Formula  Symmetry  System  Method  Remark  Result  experiment
monoclinic ordered Ga₀.₂Al₀.₈P₀.₂As₀.₈  Cm  (010) surface plane, 4.0 Å thick film  DFT-PBEsol  -  electron affinity (EA) 3.8 eV  -
rock-salt InSe  -  (001) surface plane, 11.6 Å thick film  DFT-HSE06  -  calculated energy band gap 0.0 eV  bulk InSe (phase not stated): band gap 1.2 eV (direct, bulk)
Pb2SeTe  P4/nmm  (101) surface, 8.4 Å film  HSE12  -  calculated energy band gap 1.2 eV  bulk PbSe0.5Te0.5 (alloy, Fm-3m): band gap 0.3 eV (300 K, optical gap)
orthorhombic ordered In₀.₅Al₀.₅Se  Pmn2₁  -  DFT-PBEsol  -  volumetric mass density 5.236 g/cm3; average nearest-neighbor distance ⟨dNN⟩ 2.504 Å; cell parameter a 3.950 Å; b lattice parameter 4.500 Å; cell length c 10.70 Å; mean interatomic distance between aluminum and its 4 nearest neighbouring atoms 2.522 Å  -
tetragonal Ba₂IrO₄  I4/mmm  (100) surface plane, 10.0 Å thick film  DFT (LDA)  doubtful: it includes the strain energy of another functional's geometry  γ_surf 1.4 J/m^2  -
SrHf7C8  P4/mmm  far pair  DFT-PBEsol  doubtful  E_int of the pair (< 0 for attraction) 0.323 eV  -
tetragonal Sr₄Ca₃  I4/mmm  (101) surface plane, 9.1 Å thick film  r2SCAN+SOC  -  workfunction 2.6 eV  -
rhombohedral FrLuS₂  R3̄m  (112̄0) surface plane, 4.0 Å thick film  PET-MAD-S 1.6 (machine-learned potential)  -  γ_surf 0.3 J/m^2  -
monoclinic Mg₆Pt₅Ag  P2/m  -  BLYP  -  calculated energy band gap 0.0 eV  -
orthorhombic CuGeNO  Pmc2₁  (010) surface plane, 13.5 Å thick film  DFT-PBEsol  -  calculated min. direct gap 0.887 eV  -
TiFePt2  I4/mmm  (100) surface, 5.8 Å film  DFT-r2SCAN  doubtful  γ_surf 2.5 J/m^2  -
trigonal CsNa₂Bi  P3̄m1  neutral vacancy on the sodium sublattice (V_Na) (11-fold site), 32-atom cell, chemical potentials of the pure elements  PET-OMat-S (machine-learned potential)  -  formation energy 1.1 eV  -